Calculated properties

Q: What does r²SCAN give for the (20-1) surface of monoclinic Y2O3 (space group C2/m)?
A: The ionization potential is 6.43 eV.

Task: estimate the strained cells' levels (r2SCAN, without spin-orbit coupling) result for tetradymite (Bi2Te2S) (space group R-3m).
Answer: holes' deformation potential 4.6 eV

Task: estimate the Boltzmann equation in the hybrid HSE06 result for GaSiO3 (space group P-31m) (temperature: 300).
Answer: mean lattice thermal conductivity at 300 K by the Boltzmann equation in HSE06 27.81 W/(m K), lattice thermal conductivity in its worst direction at 300 K by the Boltzmann equation in HSE06 27.60 W/(m K), ratio of the best direction's lattice thermal conductivity to the worst's at 300 K by the Boltzmann equation in HSE06 1.02, mean width of the phonons, as a share of their frequency, at 300 K by the Boltzmann equation in HSE06 1.18 % and share of the lattice thermal conductivity that is tunnelling between modes at 300 K by the Boltzmann equation in HSE06 1.45 %

Task: estimate the r²SCAN result for Sc2Si2O7 (space group P2_1/c).
Answer: energy of formation -3.38 eV per atom

Task: estimate the r2SCAN+rVV10 result for Nd2O2(O2) (space group C2/m).
Answer: density 6.75 g/cm³ and energy above competing phases -69 meV/atom

Q: What does r2SCAN+U give for BiMnAlO5 (space group Pbam)?
A: The free path beyond which half of the heat is carried at 300 K by the Boltzmann equation in r2SCAN+U is 34.6 nm and the share of the heat-carrying phonons' scattering that is by four-phonon collisions at 300 K by the Boltzmann equation in r2SCAN+U is 11.9 %.

Task: estimate the r2SCAN+rVV10 result for HgTi5S8 (space group C2/m).
Answer: bulk modulus 63 GPa

Task: estimate the r²SCAN result for MoP2 (space group Cmc2_1).
Answer: phonon-limited resistivity at 300 K along the best direction in r2SCAN 29.07 μΩ cm, ratio of the highest to the lowest resistivity by direction in r2SCAN 1.84, phonon-limited resistivity at 77 K by Ziman's formula in r2SCAN 2.72 μΩ cm, rise of the phonon-limited resistivity with temperature at 300 K in r2SCAN 0.429 % per K, Drude lifetime of the electrons at 300 K in r2SCAN 28.0 fs and plasma energy in r2SCAN 2.09 eV

Task: estimate the r²SCAN result for AgZnPS4 (space group Pna2_1).
Answer: shear modulus 22 GPa and Young's modulus 55 GPa

Task: estimate the G0W0@r2SCAN (with r2SCAN's spin-orbit coupling added) result for HgIn2Te2 (space group R-3m).
Answer: theoretical least direct gap by G0W0 with spin-orbit coupling 1.33 eV and theoretical excess of the least direct gap over the band gap by G0W0 with spin-orbit coupling 0.55 eV

Q: What does r²SCAN give for Y2Zr3Si4 (space group P21/c)?
A: The theoretical band gap is 0.00 eV.

Q: What does r²SCAN give for Y12Ni6Cd (space group Im-3)?
A: The energy of formation is -0.29 eV per atom.

Task: estimate the r²SCAN result for AgZn2GaS4 (space group I-42m).
Answer: lattice thermal conductivity in its best direction at 300 K by the Boltzmann equation in r2SCAN 5.08 W/(m K)

Experimentally, BPO4 (I-4) has an electronic permittivity of 2.7 (tetragonal I-4, single crystal, in the basal plane, 300 K, FTIR reflectivity).
Task: estimate the r²SCAN result for cristobalite-type BPO4 (space group I-4).
Answer: electronic permittivity 2.56

Experiment gives GeSe (Pnma) a formation enthalpy of -50.3 kJ/mol (298.15 K, fluorine combustion calorimetry).
Q: What does HSE06+D3 give for alpha-GeSe (space group Pnma)?
A: The energy of formation is -0.27 eV per atom.

Q: What does r²SCAN give for the (12-32) Sr3MgSi8 surface (space group R32)?
A: The surface energy is 0.79 J/m².

Experiment gives CuAsSe (Pbcn) a volume of 21.29 Å³/atom (diffraction).
Task: estimate the r2SCAN+rVV10 result for CuAsSe (space group Pnma).
Answer: volume 21.1 Å³ per atom

Task: estimate the HSE result for chalcopyrite ZnSiAs2.
Answer: least vertical distance from the electrons' band to the next, near its edge, in HSE06, up to 5 eV 0.17 eV

Q: What does r2SCAN+U give for NiAsO4 (space group I4_1md)?
A: The shear modulus is 94 GPa and the Young's modulus is 242 GPa.

Q: What does r2SCAN+rVV10 give for Sr4Ta2O9 (space group P-3c1)?
A: The bulk modulus is 110 GPa.

Q: What does r²SCAN give for the (001) CaPbZr2O6 surface (space group P1) (remark: may be polar)?
A: The surface energy is 1.09 J/m².

Q: What does r²SCAN give for La4O4TeS2 (space group Amm2)?
A: The lattice thermal conductivity along a at 300 K by the Boltzmann equation in r2SCAN is 6.34 W/(m K), the lattice thermal conductivity along b at 300 K by the Boltzmann equation in r2SCAN is 6.64 W/(m K), the lattice thermal conductivity along c at 300 K by the Boltzmann equation in r2SCAN is 3.11 W/(m K), the free path beyond which half of the heat is carried at 300 K by the Boltzmann equation in r2SCAN is 33.4 nm, the mean lattice thermal conductivity with one isotope of each element at 300 K by the Boltzmann equation in r2SCAN is 5.40 W/(m K) and the share of the heat-carrying phonons' scattering that is by four-phonon collisions at 300 K by the Boltzmann equation in r2SCAN is 4.6 %.

Q: What does r²SCAN give for CNAS (Ca3Al3NbSi2O14)?
A: The net moment is 0.00 μB per atom.

Q: What does r²SCAN give for the (20-21) surface of Hf6NiAl2 (space group P-62m) (no spin)?
A: The surface energy is 2.10 J/m².